Calculated properties

r2SCAN+rVV10 predicts that I₆MnTh [R3, rhombohedral] has a calculated E_g (direct) of 2.69 eV.
PBE predicts that O₅Pb₃Te [Cmc2₁, orthorhombic] has a mass density of 6.60 g/cc, an E_compound − E_competing phases of 40 meV per atom and a cohesive energy of the solid of 4.05 eV atom⁻¹. Experiment gives O5Pb3Te (cubic) a density of 6.48 g/cm³ (powder).
r2SCAN+U gives cobalt iodide (CoI₂) [C2, monoclinic] a net spin moment of 0.00 μB per atom.
r2SCAN+U predicts that Fe₂LiNiO₄ [P-1, triclinic] has an atomic volume of 9.4 A^3/atom.
r²SCAN gives Al₅Os₃ [P4/mmm, tetragonal] a formation energy from the elements of -0.59 eV atom⁻¹.
PBE gives ZrRuSi [P-62m] a mass density of 7.61 g/cc, an E_compound − E_competing phases of 8 meV per atom, a cohesive energy of the solid of 6.78 eV atom⁻¹ and a DOS(E_F) of 0.46 per eV per atom.
r2SCAN+U gives CoO₃V [P-1, triclinic] an atomic volume of 10.1 A^3/atom.
the learned potential PET-MAD, at its own relaxed structure and not DFT's predicts that Pd6Al2Si [P-62m] has a volume per atom (ML potential) of 14.42 A^3/atom, a MLIP formation energy of -0.773 eV atom⁻¹ and an energy above competing phases from a machine-learned potential of 17 meV per atom.
r2SCAN+rVV10 predicts that Br₆CsMnW [F-43m, cubic] has an atomic volume of 32.2 A^3/atom.
r2SCAN+D4 predicts that C₃HS₅Cl [P1, triclinic] has an E_latt of 119.6 kJ mol⁻¹.
r²SCAN predicts that Co₂InZr₂ [P4/mbm, tetragonal] has a largest atomic magnetic moment of 1.40 μB, a saturation magnetisation μ_0M_s of 0.00 T, a magnitude of the spin polarisation of the Fermi-level density of states of 0.0 % and an energy by which FM order is favored over the best competing order of -32 meV per magnetic atom.
r²SCAN gives AlMnO₅Sr₂ [Pmc2₁, orthorhombic] a formation energy from the elements of -2.94 eV atom⁻¹.
a learned potential, on a structure that the potential relaxed and DFT didn't gives BBe₂Mn₃Mo₃ [P-62m, hexagonal] a MLIP-relaxed volume (no DFT relaxation) of 10.92 A^3/atom, an E_f (MLIP energy and geometry, not DFT-relaxed) of -0.196 eV atom⁻¹ and a MLIP energy above competing phases (MLIP-relaxed structure, no DFT relaxation) of 36 meV per atom.
G₀W₀@r2SCAN, before the exciton predicts that Ga₂SSe [P6₃mc, hexagonal] has a calculated E_g (G0W0, no excitonic correction) of 2.54 eV.
r²SCAN gives Be₂K₂O₃ [P2₁/c, monoclinic] a mass density of 2.15 g/cc, an E_compound − E_competing phases of 61 meV per atom and a cohesive energy of the solid of 4.80 eV atom⁻¹.
r²SCAN gives KCu2O3 [I41/amd] a net spin moment of 0.00 μB per atom.
r2SCAN+U+rVV10 gives Cl₂Fe₂O₇Pb₅ [I4/mmm, tetragonal] an atomic volume of 16.9 A^3/atom.
r2SCAN+rVV10 gives CuCl2 [Cc] an atomic volume of 20.3 A^3/atom. In the lab, CuCl2 (C2/m) shows a volume of 21.92 Å³/atom (diffraction).
PBE predicts that Nb₃U [P4/mmm, tetragonal] has an atomic volume of 19.1 A^3/atom.
HSE06 gives RhAsS [P213] a calculated E_g (direct) of 2.27 eV.
r2SCAN+rVV10 predicts that ClNbO₅W [P2₁, monoclinic] has a calculated E_g (direct) of 2.91 eV.
r2SCAN+U gives Cr3O8 [Pnnm] (element: Li) a mean binding energy of lithium atoms occupying interstitial voids of 4.90 eV atom⁻¹, a mean lithium intercalation potential of 4.90 V, a volumetric strain ΔV/V_0 due to filling with Li of -8.7 %, an incorporated Li content x (atoms/f.u.) of 1 and an energy above the convex hull of competing phases when fully loaded with lithium of -13 meV per atom.
HSE06 predicts that NaO₆SbSrZr [F-43m, cubic] has a calculated band gap of 5.48 eV.
r²SCAN predicts that AuNbO₆Sr₂ [P2₁/c, monoclinic] has an atomic volume of 13.6 A^3/atom.